Computed values

r2SCAN meta-GGA predicts that Ni<sub>9</sub>Mn<sub>2</sub>Nb in P4/mmm has a ΔE<sub>f</sub> of -0.21 eV atom⁻¹. r2SCAN meta-GGA gives Ru<sub>5</sub>Nb in Cmmm a ΔE<sub>f</sub> of -0.05 eV atom⁻¹. r2SCAN meta-GGA predicts that Sc6ReO12 in R-3 has a ΔE<sub>f</sub> of -3.40 eV atom⁻¹. r²SCAN+U gives MgNi4O5(O2)2 in P2/c a ΔE<sub>f</sub> of -0.93 eV atom⁻¹. rev-vdW-DF2 gives AsTe<sub>2</sub> in C2/m a ΔE<sub>f</sub> of 0.04 eV atom⁻¹. HSE06 hybrid DFT gives SnHf<sub>3</sub>O<sub>8</sub> in P2 a ΔE<sub>f</sub> of -3.12 eV atom⁻¹. r2SCAN meta-GGA predicts that EuMnSbF in P4/nmm has a ΔE<sub>f</sub> of -2.00 eV atom⁻¹. r2SCAN meta-GGA predicts that GaAgTeS in I2<sub>1</sub>2<sub>1</sub>2<sub>1</sub> has a ΔE<sub>f</sub> of -0.45 eV atom⁻¹. r2SCAN meta-GGA predicts that IrLi<sub>3</sub> in Pnma has a ΔE<sub>f</sub> of -0.14 eV atom⁻¹. r2SCAN meta-GGA predicts that SnSr<sub>4</sub>O<sub>6</sub> in R-3c has a ΔE<sub>f</sub> of -2.74 eV atom⁻¹. r²SCAN+rVV10 gives Mg<sub>2</sub>BaSe<sub>3</sub> in Cmcm a ΔE<sub>f</sub> of -1.74 eV atom⁻¹. r²SCAN+rVV10 predicts that Ta<sub>2</sub>Cu<sub>3</sub>Tl<sub>3</sub>S<sub>8</sub> in C2 has a ΔE<sub>f</sub> of -0.76 eV atom⁻¹. r2SCAN meta-GGA gives Ac<sub>4</sub>P<sub>3</sub>Se in Cmmm a ΔE<sub>f</sub> of -1.92 eV atom⁻¹. r2SCAN meta-GGA gives PbBaTeO<sub>6</sub> in P312 a ΔE<sub>f</sub> of -1.65 eV atom⁻¹. HSE06 hybrid DFT predicts that ZrBa<sub>4</sub>N<sub>4</sub> in P-1 has a ΔE<sub>f</sub> of -0.83 eV atom⁻¹. r²SCAN+rVV10 predicts that CrAlMgS<sub>4</sub> in Pnma has a ΔE<sub>f</sub> of -1.34 eV atom⁻¹. r2SCAN meta-GGA predicts that NaCa2N in R3m has a ΔE<sub>f</sub> of -0.67 eV atom⁻¹. r²SCAN+rVV10 gives InSmS<sub>3</sub> in Pmc2<sub>1</sub> a ΔE<sub>f</sub> of -1.59 eV atom⁻¹. r2SCAN meta-GGA gives CsTm2Cu3Se5 in Cmcm a ΔE<sub>f</sub> of -1.31 eV atom⁻¹. r²SCAN+rVV10 predicts that CeBa<sub>3</sub>S<sub>7</sub> in Imm2 has a ΔE<sub>f</sub> of -1.97 eV atom⁻¹. DFT (PBEsol) gives Ga<sub>3</sub>O<sub>3</sub>N in R-3m a ΔE<sub>f</sub> of -1.51 eV atom⁻¹. r²SCAN+U predicts that Ti<sub>2</sub>MnF<sub>9</sub> in Cc has a ΔE<sub>f</sub> of -3.48 eV atom⁻¹. r²SCAN+U predicts that NiNb<sub>2</sub>O<sub>10</sub>S<sub>2</sub> in P-1 has a ΔE<sub>f</sub> of -2.02 eV atom⁻¹. r2SCAN meta-GGA predicts that NiSb<sub>2</sub> in Pnnm has a ΔE<sub>f</sub> of -0.19 eV atom⁻¹. Measurements on it find a formation enthalpy of -74.1 kJ/mol (ε). r2SCAN meta-GGA predicts that TiAl<sub>4</sub>O<sub>8</sub> in C2/m has a ΔE<sub>f</sub> of -3.29 eV atom⁻¹. r2SCAN meta-GGA gives RuSi<sub>4</sub>P<sub>4</sub> in P1 a ΔE<sub>f</sub> of -0.41 eV atom⁻¹. r²SCAN+rVV10 gives Ba<sub>3</sub>As<sub>4</sub> in Fdd2 a ΔE<sub>f</sub> of -1.21 eV atom⁻¹. r²SCAN+rVV10 predicts that Cu<sub>2</sub>Y<sub>3</sub> in Cmmm has a ΔE<sub>f</sub> of -0.15 eV atom⁻¹. r²SCAN+rVV10 gives MgPt2Sn2 in Pmmn a ΔE<sub>f</sub> of -0.64 eV atom⁻¹. HSE06 hybrid DFT predicts that Tl2Te3 in C2/c has a ΔE<sub>f</sub> of -0.22 eV atom⁻¹. In experiments on Tl2Te3 (C2/c), the formation enthalpy is -0.187 eV per atom (at 298 K, by electromotive force measurements). r2SCAN meta-GGA gives WCdMg<sub>2</sub>O<sub>6</sub> in P2<sub>1</sub> a ΔE<sub>f</sub> of -2.39 eV atom⁻¹. r2SCAN meta-GGA gives Cu<sub>3</sub>Sc in Pmmn a ΔE<sub>f</sub> of -0.19 eV atom⁻¹.